First-principles data

rhombohedral Hg$_2$Se$_4$TeZn$_3$ [R3m], under an applied pressure of 8 GPa; MACE-MPA-0 (machine-learned potential); average volume per atom 24.4 A^3/atom
orthorhombic PbSe$_3$TeZn$_3$ [Pmm2]; HISS; m$_e$* 0.31 m₀
tetragonal GePd$_5$Sn [P4/mmm]; hybrid DFT (HSE06); calculated band-gap energy 0.00 eV
tetragonal FeMn$_4$ [I4/m]; DFT (PBEsol) (remark: not the ground state; doubtful); enthalpy of formation 0.00 eV per atom
L12 Pd$_3$Ti, +1.5% uniaxial strain parallel to [111]; LAK; ΔE vs. the undeformed cell 2.617 meV per atom; uniaxial tensile stress (negative in compression) 3.566 GPa
rhombohedral Nb$_3$W$_4$ [R-3m]; PET-OMAD-S (machine-learned potential); Voigt–Reuss–Hill shear modulus 78.85 GPa; polycrystalline Young's modulus (Hill) 211.9 GPa; elastic tensor component C$_{11}$ 330.6 GPa; elastic tensor component C$_{12}$ 174.7 GPa; elastic tensor component C$_{13}$ 175.7 GPa; elastic tensor component C$_{33}$ 323.4 GPa
trigonal IrKS$_2$ [P3m1]; DFT (PBEsol) (remark: doubtful); mean electronic dielectric constant ε$_∞$ 8.875; zero-frequency electronic refractive index (directional average) 2.979
B2 MnNi, +4.5% strain along [001], no Poisson relaxation; PBEsol+DMFT; largest screened d-shell local moment in the paramagnetic phase 3.707 μ_B; highest instantaneous on-site magnetic moment of the d electrons 3.827 μ_B
CsGaPH [P3m1]; DFT (LDA); enthalpy of formation -0.50 eV per atom
CsNaMg2As2 [P4mm]; DFT (r2SCAN); enthalpy of formation -0.78 eV per atom
tetragonal SnZr [P4/mmm]; DFT (r2SCAN); average volume per atom 22.3 A^3/atom
tetragonal AuCa$_2$CuO$_4$ [P4/mmm]; DFT (r2SCAN); enthalpy of formation -1.76 eV per atom
Si-I; Tersoff (force field); average volume per atom 20.0 A^3/atom [measured: volume = 20.02 Å³/atom (298 K, diffraction)]
hexagonal AlC$_2$GeNb$_4$ [P-6m2]; hybrid DFT (HSE06); calculated band-gap energy 0.00 eV
monoclinic ordered Zr$_{0.5}$Ti$_{0.5}$Se$_2$ [P2/m]; rVV10; average volume per atom 24.2 A^3/atom [measured: volume = 23.13 Å³/atom (diffraction)]
tetragonal ordered Cs$_{0.5}$Li$_{0.5}$I [P4/nmm]; DFT (r2SCAN); lowest Γ-point phonon frequency excluding acoustic modes (imaginary reported as negative) 21.98 cm-1; mean electronic dielectric constant ε$_∞$ 3.029; zero-frequency electronic refractive index (directional average) 1.740; optical anisotropy Δn (n$_e$ − n$_o$) -0.035
Heusler InNi$_2$Ti; DFT (PBEsol); average volume per atom 13.7 A^3/atom
tetragonal Al$_2$InP$_2$Sb [I-4m2], under an applied pressure of 8 GPa; PET-OMat-S (machine-learned potential); average volume per atom 23.0 A^3/atom
V2AlZn5 [C222]; DFT (r2SCAN); lowest Γ-point phonon frequency excluding acoustic modes (imaginary reported as negative) 69.33 cm-1
theta-NTa; DFT (r2SCAN); near-Fermi-level density of states (DOS, window half-width ≈ 0.4 eV) 0.040 states/eV per atom; Voigt–Reuss–Hill shear modulus 256.4 GPa; polycrystalline Young's modulus (Hill) 621.9 GPa; elastic tensor component C$_{11}$ 677.8 GPa; elastic tensor component C$_{12}$ 214.0 GPa; elastic tensor component C$_{13}$ 152.2 GPa [measured: NTa (hexagonal): Young's modulus = 590 GPa]
trigonal BaMgO$_8$Si$_2$Zn$_2$ [P-3]; DFT (PBEsol); lowest Γ-point phonon frequency excluding acoustic modes (imaginary reported as negative) 103.6 cm-1; mean electronic dielectric constant ε$_∞$ 3.492; zero-frequency electronic refractive index (directional average) 1.869; optical anisotropy Δn (n$_e$ − n$_o$) -0.049
cubic MnNi$_4$Pd [F-43m]; DFT (PBEsol) (remark: doubtful); spin polarization P close to the Fermi level -25.84 %
MgZnGeSeS3 [P1]; DFT (PBEsol); static dielectric constant ε$_0$ 9.2
Mo2Cr3Fe [R-3m]; DFT (r2SCAN); enthalpy of formation 0.31 eV per atom